Calculated properties

1. Ti5VAu2 [P-4m2]: PET-OMat-S (machine-learned potential) C44 63.69 GPa, Poisson's ratio from the Hill-averaged bulk and shear moduli 0.280, longitudinal sound speed in the polycrystalline material 5.219 km/s, speed of sound (shear waves, polycrystal) 2.885 km/s, θD from elastic constants 377.5 K
2. Ag4Si [Cmmm], same cell size and shape as Pd4Si: PBEsol electronic DOS in a window of about ±0.2 eV centered on the Fermi energy 0.302 states/eV per atom, direction-averaged Drude plasma frequency 7.892 eV, ρ0λ averaged over transport directions 8.839 10⁻¹⁶ Ω m²
3. germanium disulfide-II: r²SCAN+D3(BJ) cell volume per atom 23.2 Å^3/atom [experiment: volume = 22.88 Å³/atom (diffraction)]
4. AlB2As3 [P3m1]: r2SCAN (remark: without LO-TO splitting) ω_max(Γ) 671 1/cm
5. ruthenium [R-3m]: r2SCAN calculated band-gap energy 0.00 eV [experiment: Ru (P63/mmc): band gap = 0 eV (a metal, no gap)]
6. LiRbHgTe [F-43m]: TASK hole conductivity effective mass (directional harmonic mean) 0.684 m_0, median of the optical transition energies 4.548 eV
7. CsSrSb2As2 [Pm]: PBEsol electronic DOS in a window of about ±0.2 eV centered on the Fermi energy 0.334 states/eV per atom, VRH shear modulus G 10.87 GPa, polycrystalline Young's modulus (Hill) 28.72 GPa, Poisson's ratio from the Hill-averaged bulk and shear moduli 0.321, longitudinal sound speed in the polycrystalline material 2.784 km/s, speed of sound (shear waves, polycrystal) 1.430 km/s
8. titanium diselenide [I4_1/amd]: SOGGA cell volume per atom 20.8 Å^3/atom [experiment: TiSe2 (P-3m1): volume = 21.80 Å³/atom (diffraction)]
9. CuMg2AlTe4 [I-42m]: EV93 orientationally averaged electronic relative permittivity εr,∞ 6.675, long-wavelength index of refraction (isotropic average) 2.584
10. TiPtSi [F-43m]: PBEsol VRH shear modulus G 73.90 GPa, polycrystalline Young's modulus (Hill) 195.1 GPa, energy relative to the Pnma phase 91.35 meV/atom, Poisson's ratio from the Hill-averaged bulk and shear moduli 0.320, longitudinal sound speed in the polycrystalline material 5.554 km/s
11. Mg2CdHgS2Se2 [Pmm2]: r²SCAN+D3(BJ) (remark: without LO-TO splitting) ω_max(Γ) 347 1/cm
12. Rb2PdP2 [Cmcm]: r2SCAN static dielectric constant ε0 10.7